{"formula": "CsCrP2Se7", "sg": "C2", "case": "at 2 GPa", "xc": "revPBE", "largest local spin magnetic moment μ_spin [μ_B]": 2.676}
{"formula": "NaRbO", "sg": "P4/nmm", "xc": "PBEsol", "formation energy [eV/atom]": -0.86}
{"formula": "Sn3Zr5", "sg": "P63/mcm", "measured": "formation enthalpy = -570 kJ/mol", "xc": "MS2", "remark": "doubtful: it includes the strain energy of another functional's geometry", "formation energy [eV/atom]": -0.69}
{"formula": "simple cubic silicon", "measured": "Si (Fd-3m): shear modulus = 64.1 GPa, Young's modulus = 169 GPa (single crystal, bulk crystal)", "xc": "PBEsol", "D(E) averaged from about 0.2 eV below to about 0.2 eV above E_F [states/eV per atom]": 0.425, "Fermi velocity averaged over the Fermi surface [10⁵ m/s]": 13.39, "G_VRH [GPa]": 25.82, "Young's modulus (Voigt–Reuss–Hill average) [GPa]": 71.75, "elastic modulus C11 [GPa]": 209.3, "elastic modulus C12 [GPa]": 57.33}
{"formula": "germanium(IV) nitride", "sg": "I-43d", "xc": "MACE-MPA-0 (machine-learned potential)", "mean atomic volume [Å^3/atom]": 11.8}
{"formula": "Ti2CaSrO6", "sg": "P4mm", "xc": "r2SCAN", "mean atomic volume [Å^3/atom]": 11.8}
{"formula": "GeSSe", "case": "ultrathin sheet, ε_biax = +2% in plane", "xc": "r2SCAN", "remark": "doubtful", "E_vac − E_CBM [eV]": 6.05}
{"formula": "magnesium silicon arsenide", "sg": "I-42d", "case": "using the MgSiP2 cell parameters", "xc": "PBEsol", "lowest zone-center optical phonon frequency (negative if imaginary) [cm-1]": 34.13}
{"formula": "GaLaGe", "sg": "I41md", "xc": "r2SCAN", "mean atomic volume [Å^3/atom]": 23.4}
{"formula": "AlGa2InSb4", "sg": "Pmm2", "case": "(001) plane strained biaxially by -1.6%", "xc": "r2SCAN", "ΔE vs. the undeformed cell [meV atom⁻¹]": 4.155, "direction-averaged in-plane stress σ_ip (positive for tension) [GPa]": -1.391}
{"formula": "sodium hexafluoroantimonate(V)", "sg": "Fm-3m", "case": "under uniaxial strain of -0.8% in the [110] direction", "xc": "PBEsol", "calculated VBM–CBM gap [eV]": 4.97}
{"formula": "Hf3TaSi8", "sg": "C222", "case": "on the lattice of Ti3TaSi8", "xc": "r2SCAN", "calculated VBM–CBM gap [eV]": 0.00}